| Crystal | Symmetry | Method | Mean atomic volume [Å^3/atom] | experimental value |
|---|---|---|---|---|
| wurtz-stannite AgCd2GaS4 | - | MS2 | 23.4 | volume 23.30 Å³/atom (293 K, diffraction) |
| GdB6 | Pm-3m | BEEF-vdW | 10.0 | volume 9.93 Å³/atom (diffraction) |
| K2Au2SnS4 | P-1 | LAK | 28.2 | volume 26.85 Å³/atom (diffraction) |
| L21 Ni2TiGa | - | RPBE | 13.1 | volume 12.71 Å³/atom (diffraction) |
| trirutile CoTa2O6 | - | r²SCAN+D4 | 11.4 | volume 11.43 Å³/atom (diffraction) |
| BaLa2In2Se7 | Pbam | GGA-PBEsol | 26.8 | - |
| rock-salt ThC | Fm-3m | vdW-DF3-opt2 | 18.9 | - |
| Pb4Ga4GeS12 | P-421c | revPBE+D3 | 22.6 | volume 23.43 Å³/atom (293 K, diffraction) |